According to PET-OMAD-S (machine-learned potential), LiTaO3 (Cmcm) (-2% biaxial strain in the (100) plane) (remark: without LO-TO splitting) has a top zone-centre optical mode of 899 cm-1. According to DFT-LDA, ordered Hf0.5Ti0.5N (P-6m2) (-1% biaxial strain in the (11-20) plane) has an average DOS within approximately ±0.2 eV of the Fermi level of 0.252 states/eV per atom. At the SevenNet-0 (machine-learned potential) level, TiZrMn2O6 (R3) (+1.5% biaxial strain in the (0001) plane) shows a strain energy of 4.664 meV/atom and an average in-plane stress (tensile positive) of 4.114 GPa. At the DFT (PBEsol) level, ordered Zr0.125Ti0.875Si (Pmmm) (-1% uniaxial strain along [100]) shows an average DOS within approximately ±0.4 eV of the Fermi level of 0.563 states/eV per atom and a uniaxial normal stress (compression negative) of -1.217 GPa. At the DFT (PBEsol) level, SnNiAg2 (Pmm2) shows a lattice parameter a of 4.542 Å, a b-axis lattice constant of 5.906 Å, a lattice parameter c of 4.822 Å, a density ρ of 10.10 g/cm³, a mean nearest-neighbour distance of 2.760 Å and a shortest Ni–X distance (X in the first shell) of 2.754 Å. According to CHGNet 0.3.0 (machine-learned potential), Ni3CoSi8 (Cmmm) (+2% uniaxial strain along [001], other dimensions held) has a strain energy of 2.251 meV/atom and a uniaxial normal stress (compression negative) of 2.690 GPa. At the DFT (PBEsol) level, Ni2PdPt (C2/m) (-2% uniaxial strain along [100]) shows a mean atomic volume of 12.7 A^3/atom. According to DFT (PBEsol), TaScBa2O6 (P4/mmm) (remark: doubtful) has a conduction-band effective mass of 0.43 m0. At the DFT (PBE) level, MgCdSSe (P3m1) (remark: without LO-TO splitting) shows a top zone-centre optical mode of 349 cm-1. According to MS2, β-gallium monosulfide (P63/mmc) (started as P63/mmc) (remark: doubtful: it includes the strain energy of another functional's geometry) has an energy relative to the P-6m2 phase of -0.72 meV/atom. At the DFT (PBEsol) level, sinoite (disilicon dinitride oxide) shows a conduction-band effective mass of 0.46 m0. According to r2SCAN meta-GGA, SbReVO6 (P21) has a net magnetization of 0.30 μB/atom. At the DFT (PBEsol) level, InScLu2N4 (I-4m2) (-1.5% biaxial strain in the (110) plane) shows a mean atomic volume of 12.2 A^3/atom. At the rev-vdW-DF2 level, AlB3N3P (P-6m2) shows a lattice parameter a of 3.097 Å, a lattice parameter c of 12.68 Å, a density ρ of 2.087 g/cm³ and a mean nearest-neighbour distance of 1.788 Å. According to EAM (force field), ferrite (elemental iron) (+3% biaxial strain in the (001) plane) has a strain energy of 14.28 meV/atom and an average in-plane stress (tensile positive) of 6.560 GPa. In experiments on unstrained Re3B (Cmcm), the volume is 12.21 Å³/atom (diffraction). According to DFT (PBEsol), Re3B (Cmcm) (-0.5% biaxial strain in the (001) plane) has a mean atomic volume of 12.2 A^3/atom. According to DFT (PBE), Fe2Co2Ni (R3m) (-4.5% biaxial strain in the (0001) plane, other dimensions held) has a mean nearest-neighbour distance of 2.396 Å, a shortest Fe–X distance (X in the first shell) of 2.396 Å and a longest Fe bond length in the first coordination shell of 2.543 Å. According to r2SCAN meta-GGA, a sheet of TlGaSSe (remark: doubtful) has a valence band maximum below the vacuum level of 5.12 eV. At the B3LYP level, Sn3Si5 (P-43m) (+1.2% uniaxial strain along [111]) shows a calculated E_g^dir of 1.732 eV. At the PBE+rVV10L level, a sheet of MgSnS2 (+4% uniaxial strain along a shortest lattice vector, other dimensions held) (remark: doubtful) shows an EA of 4.77 eV. According to GFN1-xTB (tight binding), ordered Sn0.5Ge0.5 (P63mc) (+0.8% uniaxial strain along [11-20]) has a strain energy of 0.368 meV/atom and a uniaxial normal stress (compression negative) of 0.532 GPa. According to DFT (PBE), TiHfSr2O6 (P4/mcc) has a ΔE vs. I4/m order of 8.681 meV/atom. At the r2SCAN meta-GGA level, VTlBaO4 (Pnma) shows a calculated band gap on the k-point mesh, which may exceed the true gap (0 if below 0.1 eV) of 3.68 eV. According to DFT (PBEsol), Ge5SiN8 (Pm) (+1% biaxial strain in the (100) plane) has a mean atomic volume of 12.2 A^3/atom. At the DFT (PBE) level, HfPd2Te4Se2 (P3m1) (remark: doubtful: it includes the strain energy of another functional's geometry) shows a formation enthalpy of -0.38 eV atom⁻¹. According to PET-OMat-S (machine-learned potential), TiW3Si8 (Immm) (remark: without LO-TO splitting) has a top zone-centre optical mode of 404 cm-1. According to DFT (PBE), ordered In0.5Ga1.5O3 (Cm) has a conduction-band effective mass of 0.19 m0. At the r2SCAN+D3(BJ) level, WReSe2Te2 (P3m1) shows a lattice parameter a of 3.458 Å, a lattice parameter c of 13.35 Å, a density ρ of 9.410 g/cm³ and a mean nearest-neighbour distance of 2.586 Å. According to DFT (PBE), Al4Ga2AsPSb4 (P3m1) has a lattice parameter a of 4.259 Å, a lattice parameter c of 20.89 Å, a density ρ of 4.253 g/cm³, a mean nearest-neighbour distance of 2.561 Å, a shortest As–X distance (X in the first shell) of 2.498 Å and a longest As bond length in the first coordination shell of 2.566 Å. When unstrained CdS (F-43m) is measured, the volume is 24.81 Å³/atom (diffraction). According to PBEsol+D3(BJ), hawleyite (cadmium monosulfide) (-1.5% uniaxial strain along [001]) has a mean atomic volume of 24.2 A^3/atom. According to DFT (PBE), Sn3HfSe8 (I-42m) (+1.5% biaxial strain in the (001) plane) has a calculated energy band gap of 0.00 eV. According to DFT (PBEsol), LuAuSn (P63mc) has a lattice parameter a of 4.598 Å, a lattice parameter c of 7.231 Å, a density ρ of 12.31 g/cm³, a mean nearest-neighbour distance of 2.813 Å, a shortest Sn–X distance (X in the first shell) of 2.761 Å and a longest Sn bond length in the first coordination shell of 3.306 Å.